1. cubic cobaltous oxide (Fm-3m): DFT-r2SCAN bulk elastic modulus 199 GPa; vs observed: bulk modulus = 180 GPa (in the paramagnetic phase)
2. Cr23C6-type Co20Al3B6: DFT-r2SCAN density 7.82 g/cm³, decomposition energy ΔEd (compound minus competing phases) 34 meV atom⁻¹, cohesion energy 5.11 eV/atom, DOS at EF 0.86 per eV per atom
3. cubic ordered AlSb0.75As0.25 (P-43m), As-site Si: the study of a defect (r²SCAN+rVV10, against HSE06's band edges) formation energy of the defect with the Fermi level at mid-gap, under growth conditions that favour it 0.36 eV
4. L21 CeAu2In(110) surface: DFT-PBEsol surface energy per unit area 1.06 J m⁻²
5. scheelite-type PbWO4 (I41/a): r²SCAN+rVV10 bulk elastic modulus 81 GPa; vs observed: bulk modulus = 64 GPa (scheelite type, high-pressure unit-cell compression)
6. Ga3AlSb4 (P-43m): derived from HSE06, and from the study of doping limits (r²SCAN+rVV10, against HSE06's band edges) energy difference between the n-type and p-type doping limits 1.88 eV
7. anti-K2NiF4-type Ca4Sb2O(001) surface: the study of adsorption in HSE06 (starting from r²SCAN's structures) CO adsorption energy (HSE06) -0.33 eV
8. monoclinic Mn2RhSe4 (C2/m): DFT-r2SCAN volume 19.4 Å^3/atom